First-principles data

With r²SCAN+D4, we obtain for praseodymium boride (PrB6) (space group Pm-3m) an E_form of -0.56 eV/atom.
As measured, V4O7 (P-1) has a formation enthalpy of -2663.6 kJ/mol (298 K). Calculations on V4O7 (space group P-1) with PBE+D3 yield an E_form of -2.33 eV/atom.
Calculations on CrC6O6 (space group Pnma) with HSE06 yield an E_form of -0.70 eV/atom.
Calculations on 1T-CrTe2 with optB86b-vdW yield an E_form of -0.17 eV/atom.
When Al2SrO4 (P21) is measured, the formation enthalpy is -2325 kJ/mol (298 K, Barin's thermochemical tables). Calculations on monoclinic Al2SrO4 with PBE0 yield an E_form of -3.19 eV/atom.
Experiment gives TaLiO3 (R3c) a formation enthalpy of -1416 kJ/mol (rhombohedral, powder, 298 K, oxide melt solution calorimetry with thermochemical cycle). With LAK, we obtain for LiNbO3-type TaLiO3 an E_form of -3.02 eV/atom.
Experiment gives SnSe2 (P-3m1) a formation enthalpy of -120 kJ/mol (298 K, thermochemical tables). With LAK, we obtain for 1T-SnSe2 an E_form of -0.31 eV/atom.
Calculations on mullite-type Ga4Bi2O9 with revPBE yield an E_form of -1.49 eV/atom.
Experiment gives Rh2Sm (Fd-3m) a formation enthalpy of -196.5 kJ/mol (direct synthesis calorimetry at 1273 K). With vdW-DF2, we obtain for C15 Rh2Sm an E_form of -0.75 eV/atom.
With r²SCAN+D4, we obtain for cesium tin iodide (CsSnI3) (space group Pnma) (remark: it relaxed far from the starting structure) an E_form of -1.06 eV/atom.
Measurements on ZnBr2 (I41/acd) find a formation enthalpy of -328 kJ/mol (298 K). With PET-OMat (a learned potential that was trained on PBE), at its own relaxed structure and not DFT's, we obtain for zinc bromide (ZnBr2) (space group I41/acd) an E_form of -0.92 eV/atom.
In the lab, V2MgO6 (C2/m) shows a formation enthalpy of -2200 kJ/mol (298 K, Kubaschewski's thermochemical tables). Calculations on brannerite-type V2MgO6 with PBEsol yield an E_form of -2.50 eV/atom.
Measurements on CaTe (Fm-3m) find a formation enthalpy of -272.1 kJ/mol. With HSE06, corrected for spin-orbit coupling, we obtain for rock-salt CaTe (space group Fm-3m) an E_form of -1.84 eV/atom.
Calculations on sulvanite Cu3NbS4 (space group P-43m) with r²SCAN0 yield an E_form of -0.82 eV/atom.
Experiment gives Sr2TiO4 (I4/mmm) a formation enthalpy of -2288 kJ/mol (298 K, Kubaschewski's thermochemical tables). With MACE-MPA-0 (a learned potential that was trained on PBE), at its own relaxed structure and not DFT's, we obtain for Ruddlesden-Popper Sr2TiO4 (space group I4/mmm) an E_form of -2.99 eV/atom.
In experiments on Pt3Y (Pm-3m), the formation enthalpy is -347.6 kJ/mol (direct synthesis calorimetry). Calculations on AuCu3-type Pt3Y with r²SCAN+D4 yield an E_form of -1.06 eV/atom.
Calculations on CuLaOTe (space group P4/nmm) with HSEsol yield an E_form of -2.11 eV/atom.
In the lab, V5Ge3 (I4/mcm) shows a formation enthalpy of -331.8 kJ/mol (tetragonal, 298 K). With r2SCAN, we obtain for vanadium germanide (V5Ge3) (space group I4/mcm) an E_form of -0.43 eV/atom.
When PrNi5 (P6/mmm) is measured, the formation enthalpy is -160.6 kJ/mol (CaCu5 type). Calculations on PrNi5 (space group P6/mmm) with vdW-DF-cx yield an E_form of -0.27 eV/atom.
When MoC (phase not stated) is measured, the formation enthalpy is -8.368 kJ/mol (298 K). With HSEsol, we obtain for gamma'-MoC (space group P63/mmc) an E_form of 0.07 eV/atom.
With PBE, we obtain for C15 HfV2 (space group Fd-3m) an E_form of 0.04 eV/atom.
With HSEsol, we obtain for fluorite-type Ga2Au an E_form of -0.24 eV/atom.
With r²SCAN-L, we obtain for tantalum aluminum carbide (Ta4AlC3) (space group P63/mmc) an E_form of -0.59 eV/atom.
In the lab, RuZr (Pm-3m) shows a formation enthalpy of -137 kJ/mol, or -0.712 eV/atom (calorimetry). Calculations on CsCl-type RuZr with vdW-DF2 yield an E_form of -0.71 eV/atom.